Q: What does DFT (LDA) give for tetragonal CeTiGe (cerium titanium germanide) (P4/nmm)?
A: The electronic DOS in a window of about ±0.2 eV centered on the Fermi energy is 2.585 states/eV per atom and the highest spin moment of any atom is 0.000 Bohr magnetons.

Q: What does PBEsol+DMFT give for a neutral Ga vacancy (8-fold site) in YRh4NiGa2 (P4/mmm) (32-atom cell)?
A: The largest paramagnetic-state d-shell local moment at long times is 0.569 Bohr magnetons and the max. d-shell μ_inst is 1.211 Bohr magnetons.

Q: What does DFT-PBEsol give for the point defect Se_Te in tetragonal Ni5InTe (nickel indium telluride) (P4/mmm) (1-in-4 replacement)?
A: The substitutional energy is -0.09 eV.

Q: What does hybrid DFT (HSE06) give for the (0 1 0) surface of orthorhombic MoInO4 (molybdenum indium oxide) (Cmmm) (d_slab = 6.8 Å)?
A: The highest spin moment of any atom is 0.619 Bohr magnetons.

Task: estimate the HISS result for the point defect Na_Zr^{0} in triclinic NaCuZr2F11 (sodium copper zirconium fluoride) (P-1) (cell size N_atoms = 30).
Answer: calculated largest energy gap near the Fermi level 3.844 eV, calculated HOMO-LUMO gap 3.362 eV, net spin magnetization integrated over the cell 1 Bohr magnetons and highest spin moment of any atom 0.713 Bohr magnetons

As measured, GaP (P63mc) has a band gap of 2.19 eV (nanostructure, film, 10 K, photoluminescence excitation).
Task: estimate the DFT (LDA) result for Ca substituting for Ga in wurtzite GaP (P63mc) (1 in 18).
Answer: calculated largest energy gap near the Fermi level 1.083 eV and calculated HOMO-LUMO gap 0.000 eV

Task: estimate the DFT-PBEsol result for the point defect As_Ga^{0} in CuAu-I-type GaAs0.5Sb0.5 (supercell size: 32 atoms, reference: pure elements).
Answer: formation enthalpy 1.49 eV

Task: estimate the r2SCAN+D3(BJ)-ATM result for triclinic Ti3Au3Zn3AlGa2 (P-1).
Answer: volume 15.5 Å³/atom